First-principles data

[r2SCAN] tetragonal Te4 Zr5 (I4/m), under biaxial strain of -3% in the (001) plane: perpendicular strain ε⊥ along the (001) normal = 2.375 %
[SevenNet-l3i5 (machine-learned potential)] orthorhombic Ag1 Al1 Cu5 Rh1 (Pmm2), [010], [001] shear strain component = +3.38%: ΔE vs. the undeformed cell = 2.014 meV atom⁻¹, tangential stress = 1.439 GPa
[r2SCAN+D3(BJ)] S8O (Pca21), at 8 GPa (remark: doubtful): directionally averaged hole effective mass (harmonic mean) = 1.125 mₑ
[MACE-MPA-0 (machine-learned potential)] orthorhombic In1 Ir1 Sr1 (Pnma): enthalpy of formation = -0.37 eV per atom
[SevenNet-0 (machine-learned potential)] rhombohedral C4 Hf5 N1 (R-3m): mean atomic volume = 12.4 Å³/atom
[r2SCAN+D3(BJ)] trigonal Pt3 Se7 Te1 Zr1 (P3m1), external pressure of 1.5 GPa: unit-cell edge length a = 3.770 angstrom, unit cell dimension c = 21.25 angstrom, D_calc = 8.616 g/cm3, average nearest-neighbor distance = 2.572 angstrom, distance from selenium to the closest atom in its first coordination shell = 2.513 angstrom, maximum distance from Se to its first-shell neighbors = 2.688 angstrom
[HSE06] TeSe3O (P1): theoretical electronic band gap = 1.73 eV
[PET-OMat-S (machine-learned potential)] Cr2ZrTi2CN4 (Imm2): enthalpy of formation = -1.07 eV per atom
[PBEsol] monoclinic Ag1 Cu1 Sn1 Te3 (P2₁/m), under uniaxial strain of -0.8% in the [100] direction: N(E) within ~0.4 eV of EF = 0.442 states/eV per atom, ΔE vs. the undeformed cell = 0.378 meV atom⁻¹, uniaxial normal stress (compression negative) = -0.458 GPa
[B3PW91] ScSF (P4/nmm): theoretical electronic band gap = 2.08 eV
[MACE-MPA-0 (machine-learned potential)] MnRhIr6 (Fmmm): K0 = 337 GPa
[HSE12] tetragonal W1 Zr8 (I4/mmm): N(E) within ~0.2 eV of EF = 1.176 states/eV per atom
[rSCAN] orthorhombic B1 Ga1 N2 (Aem2): theoretical smallest direct gap = 3.731 eV
[LDA] BaMg2Au2 (I4/mmm): N(E) within ~0.2 eV of EF = 0.463 states/eV per atom
[PBEsol] rhombohedral Al13 C2 (R-3m): lowest Γ-point phonon frequency excluding acoustic modes (imaginary reported as negative) = -44.15 1/cm
[PBEsol] Hf2TiSiO8 (Cmm2), -3% biaxial strain in the (001) plane, other dimensions held (remark: doubtful): electron band mass = 1.50 mₑ
[r2SCAN] rhombohedral Cr2 O8 Sr3 (R-3m), under uniaxial strain of -0.75% in the [0001] direction: avg. transverse strain εT = 0.286 %
[BEEF-vdW] tetragonal Co2 Ga3 Mn1 (P4/mmm), external pressure of 8 GPa: net magnetic moment μ = 0.38 μ_B/atom
[r2SCAN+rVV10] D019 V3Sn (P63/mmc): mean atomic volume = 15.2 Å³/atom; vs experiment: volume = 15.99 Å³/atom (diffraction)
[optB88-vdW] tetragonal Ga1 N4 P1 Zn2 (I-4): electron band mass = 0.28 mₑ
[PBEsol0] MgY2Se4 (I-4): theoretical electronic band gap = 3.86 eV
[r2SCAN] tetragonal As2 Ga7 P5 (I-4m2), in the In₇P₅As₂ lattice: average nearest-neighbor distance = 2.574 angstrom, mean Ga-site bond distance (CN = 4) = 2.582 angstrom
[r2SCAN] rhombohedral Cl6 La1 Na3 (R3): enthalpy of formation = -2.34 eV per atom
[LDA] trigonal Nb1 Re1 S1 Te3 (P3m1) (remark: doubtful: it includes the strain energy of another functional's geometry): enthalpy of formation = -0.20 eV per atom